Computed values

- Ga₄NbTiV₄ (P4/m): HSE12s density of states within about 0.4 eV of the Fermi energy 0.554 states/eV per atom, excess enthalpy over a mechanical mixture of P4/mbm V₂NbGa₂ and P4/mbm V₂TiGa₂ -5.760 meV per atom
- Ge3C (R-3m): BEEF-vdW density of states within about 0.2 eV of the Fermi energy 0.059 states/eV per atom
- PdRu₃Sc₄ (P4/mmm), platinum substitutional on palladium, 1 in 4: r²SCAN density of states within about 0.4 eV of the Fermi energy 0.526 states/eV per atom
- Ta₃HfN₆ (P2₁/m), neutral tantalum vacancy defect (site 1 of 3), 40-atom cell, from the pure elements: PBEsol defect formation enthalpy ΔHf 6.57 eV
- Au2GeBi2 (P-1), (010) surface, 18.0 Å film: r²SCAN E_surf 0.45 J/m^2
- CuAuSrGe₂ (I4̄m2): r²SCAN a-axis lattice constant 4.376 Å, cell length c 10.43 Å
- Ba2HgAs2 (Cmc21): TPSS (remark: doubtful: it includes the strain energy of another functional's geometry) E_f -0.97 eV atom⁻¹
- BaPbSr2Hf2S8 (Amm2): PBEsol (remark: doubtful) electron band mass 0.22 m0
- GeO₂ (germanium oxide) (Pnma), (001) facet, 12.2 Å film: r²SCAN calculated smallest direct gap 1.373 eV; vs lab value: bulk GeO2 (rutile, P42/mnm): band gap 4.68 eV (10 K, optical absorption)
- NiMn₂Sr₃O₉ (P3̄m1): vdW-DF2 density of states within about 0.4 eV of the Fermi energy 0.631 states/eV per atom, spin polarization near EF 63.23 %, maximum atom-resolved spin moment 2.446 Bohr magnetons
- LiNbO3-type magnesium metatitanate: r²SCAN E_f -3.22 eV atom⁻¹; vs lab value: MgTiO3 (R-3): formation enthalpy -1576.2 kJ/mol
- Al₂Ga₃InP₆ (C2), (100) facet, 11.7 Å film: HSE06 calculated smallest direct gap 1.871 eV
- Y₂Si₂O₇ (YDS) (P2₁/m), scandium substitutional on yttrium, 1 in 8: PBEsol (remark: doubtful: the cell isn't fully relaxed) substitution energy 0.82 eV
- Sn₆Te₃Se₂ (C2/m): r²SCAN calculated density 6.254 g/cm^3, mean distance to the closest neighbouring atom 2.946 Å, a-axis lattice constant 7.033 Å, cell parameter along the b axis 13.85 Å, cell length c 7.459 Å, lattice parameter β (conventional cell) 113.7 °
- InPu (P4/mmm), (110) facet, 6.6 Å film: LDA density of states within about 0.2 eV of the Fermi energy 3.644 states/eV per atom, spin polarization near EF 84.06 %, maximum atom-resolved spin moment 5.066 Bohr magnetons
- GaV₃C (Cmcm), (110) facet, 5.7 Å film: HSE06 calculated VBM–CBM gap 0.00 eV
- SnAuAg₂ (Cmcm): AM05 (remark: doubtful: it includes the strain energy of another functional's geometry) E_f -0.01 eV atom⁻¹
- WTaS₂Se₂ (R3m), neutral tungsten vacancy defect, 24-atom cell: r2SCAN+rVV10 density of states within about 0.4 eV of the Fermi energy 0.593 states/eV per atom
- TiSi₃O₈ (Pmmm), neutral silicon vacancy defect (site 1 of 3), 36-atom cell: HSE06 calculated largest Eg near the Fermi energy 1.786 eV, calculated gap between the highest occupied and lowest unoccupied levels 1.025 eV, cell spin magnetic moment 4 Bohr magnetons, maximum atom-resolved spin moment 0.650 Bohr magnetons
- ordered PtS₀.₇₅Se₁.₂₅ (Pm), 2D form, 2 layers: HSE06+D3 cleaving energy 0.37 J/m^2
- NbV3O10 (Pm): r2SCAN+rVV10 direction-averaged hole mass mh (harmonic mean) 2.074 m0
- CdIrAlSn (Cmc21): PET-MAD-S 1.6 (machine-learned potential) transverse sound velocity vt of the polycrystalline aggregate 1.986 km/s, Debye temperature ΘD from the average sound velocity 249.4 K
- IrBa₄O₆ (R3̄c), indium substitutional on iridium, 1 in 4: PET-OMat-S (machine-learned potential) substitution energy -1.94 eV
- orthorhombic TlO4Cl (Pnma), (100) surface, 9.3 Å film: HISS ionization potential (IP) 8.92 eV
- WTa₄C₅, (100)-oriented film, about 14 Å thick ({211} on the underlying cubic axes): HSE06 density of states within about 0.2 eV of the Fermi energy 0.360 states/eV per atom
- Ga₂Ag₂Mg₂Ba (R3̄m), (101̄1) facet, 11.6 Å film: PBEsol E_surf 1.03 J/m^2
- PdRu₃Zr₂Si₃ (Amm2), (110) facet, 7.1 Å film: WC density of states within about 0.2 eV of the Fermi energy 0.687 states/eV per atom
- TiMnAl2 (P4/mmm), (110) surface, 5.9 Å film: SOGGA (remark: doubtful) vacuum work function 4.23 eV
- Co₅Fe₃ (P4mm), gallium substitutional on cobalt (site 1 of 5), 1 in 20: r2SCAN+rVV10 density of states within about 0.4 eV of the Fermi energy 0.673 states/eV per atom, spin polarization near EF -59.94 %, cell spin magnetic moment 69.66 Bohr magnetons, maximum atom-resolved spin moment 3.037 Bohr magnetons
- Cu₂Pd (I4/mmm), neutral copper antisite on the palladium site, 27-atom cell, Pd-rich: MACE-MPA-0 (machine-learned potential) defect formation enthalpy ΔHf 0.54 eV
- PtRu₂Ti₃ (P4/mmm), (110) facet, 6.6 Å film: r2SCAN+SOC vacuum work function 4.46 eV
- ordered CaMg₁.₅Zn₀.₅ (R3̄m), tin substitutional on zinc, 1 in 4: r²SCAN a-axis lattice constant 6.051 Å, cell length c 14.84 Å, average bond length at the dopant site (6 nearest neighbors) 3.111 Å, relative change in mean atomic volume 0.985 %